Compound; Space group; System; Theory; Remark; Result; experiment
RuNiGe2; Pmn21; (100) surface, 6.3 Å film; GGA-PBE; -; γ_surf 1.55 J/m^2; -
Ta₂CuAl; Pmmm; neutral tantalum antisite on the copper site, 32-atom cell, μi = μi(pure element); GGA-PBE; doubtful: it includes the strain energy of another functional's geometry; defect formation energy 0.45 eV; -
WSSe; R3m; isolated sheet, 2-layer-thick film; GGA-PBEsol; -; calculated Eg 1.04 eV; WSSe (R3m): optical gap 1.84 eV (film, 1 layer, photoluminescence band centre)
Ag2GeO3; Pmmn; (100) surface, 9.1 Å film; r²SCAN; -; ionization potential 5.52 eV; -